Simulation summary

Q: What does HISS give for a neutral Pt antisite on the Pd site (site 7 of 7) in Pt3Pd13 [#38] (supercell size: 32 atoms)?
A: The density of electronic states g(E) within roughly 0.4 eV on either side of the Fermi level is 1.131 states/eV per atom.

Q: What does DFT-HSE06 give for Hf4CoAg [#123]?
A: The density of electronic states g(E) within roughly 0.2 eV on either side of the Fermi level is 0.389 states/eV per atom, the spin polarization ratio near the Fermi energy is -32.27 % and the highest spin magnetic moment among all atomic sites is 1.641 Bohr magnetons.

Q: What does HLE17 give for a sheet of ZrNb2Te6 [#12] (1 monolayer)?
A: The calculated energy gap is 0.00 eV.

Task: estimate the DFT (LDA) result for Cl substituting for S (site 1 of 4) in CsCrP2S7 [C2] (1 in 28).
Answer: net spin magnetic moment per cell 11 Bohr magnetons and highest spin magnetic moment among all atomic sites 3.141 Bohr magnetons

Task: estimate the DFT-PBEsol result for the (11-20) surface of WMoSi2C4 [P3m1] (4.6 Å film).
Answer: surface formation energy 2.23 J/m²

Q: What does DFT-PBEsol give for ZnLuGaSeTe3 [#1]?
A: The cell volume per atom is 31.1 Å^3/atom.

Task: estimate the DFT-r2SCAN result for the LaRhPF (100) surface [#129] (d_slab = 7.8 Å).
Answer: average nearest-neighbor distance 2.373 Å, distance between the top and bottom atomic planes of the slab 6.569 Å and minimum atomic pair distance r_min 2.216 Å

Q: What does DFT-PBEsol give for a neutral Ga interstitial in chalcopyrite CuGaTe2 [I-42d] (32-atom cell, from the pure elements)?
A: The E_f is 1.60 eV.

Q: What does r²SCAN+SOC give for the CsVCl6 (110) surface [#216] (d_slab = 7.1 Å) (remark: doubtful: it includes the strain energy of another functional's geometry)?
A: The surface formation energy is 0.05 J/m².

Task: estimate the DFT-r2SCAN result for neutral interstitial Na in FrNa2P [#59] (supercell size: 32 atoms, reference: pure elements).
Answer: E_f 1.24 eV

Task: estimate the r²SCAN+D4 result for a neutral H interstitial in Ca2GaAl [Cmcm] (32-atom cell).
Answer: density of electronic states g(E) within roughly 0.4 eV on either side of the Fermi level 0.521 states/eV per atom

Task: estimate the DFT-HSE06 result for Ca at the Mg position in MgLa2MnO6 [#148] (site fraction 1/4) (remark: doubtful: it includes the strain energy of another functional's geometry).
Answer: substitution energy 0.64 eV

Task: estimate the PET-OMat-S (machine-learned potential) result for GaAlSb2 [#31] (remark: without LO-TO splitting).
Answer: ω_max(Γ) 302 cm^-1

Task: estimate the DFT-r2SCAN result for the (10-11) surface of Ni3In2 [P63/mmc] (8.5 Å film).
Answer: surface formation energy 1.33 J/m²

Task: estimate the AM05 result for Te at the Ge position in α-quartz germanium dioxide (site fraction 1/9) (remark: doubtful: it includes the strain energy of another functional's geometry).
Answer: substitution energy 2.95 eV

Task: estimate the DFT-HSE06 result for the ErAgTe2 (001) surface [#113] (d_slab = 9.4 Å).
Answer: magnetic moment 0.75 μB/atom

Task: estimate the DFT-r2SCAN result for Ga substituting for Si in akimotoite (MgSiO3) [R-3] (1 in 8).
Answer: net spin magnetic moment per cell 1 Bohr magnetons and highest spin magnetic moment among all atomic sites 0.098 Bohr magnetons

Q: What does DFT-r2SCAN give for the Pt4Ag (110) surface [#87] (d_slab = 13.3 Å)?
A: The density of electronic states g(E) within roughly 0.2 eV on either side of the Fermi level is 1.297 states/eV per atom.

Task: estimate the DFT-PBEsol result for YPtPdIn [#216] (remark: without LO-TO splitting).
Answer: ω_max(Γ) 179 cm^-1

Q: What does HISS+SOC give for the In2Ga2PSb3 (11-20) surface [#156] (d_slab = 6.5 Å)?
A: The calculated lowest direct bandgap is 1.280 eV.

Q: What does DFT-PBEsol give for Ti4N3 [#139]?
A: The density of electronic states g(E) within roughly 0.2 eV on either side of the Fermi level is 0.531 states/eV per atom.

Q: What does N12 give for RaCa2Sb2 [P-3m1]?
A: The cell volume per atom is 39.3 Å^3/atom.

Task: estimate the r²SCAN+SOC result for the CaPtSi (001) surface [#198] (d_slab = 12.6 Å).
Answer: density of electronic states g(E) within roughly 0.2 eV on either side of the Fermi level 0.454 states/eV per atom

Q: What does DFT-PBEsol give for Co at the Mo position in MAX-phase Mo2GaC (site fraction 1/16)?
A: The density of electronic states g(E) within roughly 0.4 eV on either side of the Fermi level is 0.587 states/eV per atom.

Task: estimate the PET-OMat-S+D3(BJ) (machine-learned potential) result for a neutral Mg vacancy (site 4 of 5) in anti-B-sesquioxide-type Mg3N2 [C2/m] (45-atom cell, Mg-rich).
Answer: E_f 4.38 eV

Task: estimate the DFT-HSE06 result for the LuBiO4 (001) surface [#13] (d_slab = 5.4 Å).
Answer: CBM depth below vacuum 5.61 eV

Task: estimate the r²SCAN+SOC result for a neutral vanadium antisite on the Si site (next to 2 Hf, 2 Si, 2 Ti and 2 V) in HfTi2VSi8 [#1] (supercell size: 36 atoms, reference: pure elements) (remark: doubtful: it includes the strain energy of another functional's geometry).
Answer: E_f 0.63 eV

Task: estimate the DFT-r2SCAN result for the Ta2WMo3N4 (110) surface [#99] (d_slab = 6.4 Å).
Answer: work function 3.60 eV

Task: estimate the PET-MAD-S 1.6 (machine-learned potential) result for Pb at the Sn position in SnGe2Si2 [#2] (site fraction 1/6).
Answer: substitution energy 0.55 eV

In experiments on Ga2Se3 (β, Cc), the band gap is 2.04 eV (77 K, indirect, electroabsorption).
Q: What does PBEsol+D3 give for Ga2Se3 [I41md]?
A: The calculated largest gap near EF is 1.730 eV and the calculated HOMO-LUMO energy gap ΔEHL is 1.730 eV.

Experimentally, Ag3AsO4 (P-43n) has a formation enthalpy of -634 kJ/mol (powder, 298 K, tabulated standard enthalpy).
Q: What does MACE-MPA-0 (machine-learned potential) give for silver arsenate [#161]?
A: The enthalpy of formation is -0.76 eV atom⁻¹.

Task: estimate the DFT-HSE06 result for a neutral O vacancy defect (site 11 of 12) in PbBi3Fe3TiO12 [#1] (supercell size: 40 atoms) (remark: not the ground state).
Answer: mean outward displacement of first-shell atoms from the defect site 0.221 Å and greatest distance moved by any host atom 0.834 Å